Simulation summary

1. double perovskite Ba₂CoMoO₆, -1% biaxial strain in the (001) plane: GGA-PBEsol electronic density of states near the Fermi level (within about 0.2 eV) 0.416 states/eV per atom, spin polarization near the Fermi level -99.59 %, maximum spin magnetic moment on a single atom 2.560 μB, E_strain 1.835 meV atom⁻¹, average in-plane stress (tensile positive) -2.151 GPa [expt.: unstrained Ba2CoMoO6 (Fm-3m): ordered moment 2 μB (for Co, 4 K, neutron diffraction)]
2. ZrTiNb4N6 (C2), +1.6% biaxial strain in the (001) plane: r²SCAN first-shell Nb bond distance (max.) 2.315 angstrom, ε⊥ (normal to the (001) plane) -1.617 %
3. trigonal Sc₂GaN₃ (No. 164): GW (G0W0@PBE) calculated lowest direct bandgap 3.055 eV
4. trigonal TaReS₃Se (No. 156): PBE+D3(BJ) volume 18.2 Å^3/atom
5. monoclinic P₂Se₃ (No. 14): PBE+D3(BJ) enthalpy of formation -0.03 eV atom⁻¹
6. BaCd2Sb2 (P-3m1): GGA-PBE (remark: doubtful) electronic density of states near the Fermi level (within about 0.2 eV) 0.044 states/eV per atom
7. Cd2SnO4 (Pbam): GGA-PBEsol calculated lowest direct bandgap 0.309 eV
8. orthorhombic ZrTi₃O₈ (No. 21), +1% uniaxial strain along [001]: GFN1-xTB (tight binding) volume 10.8 Å^3/atom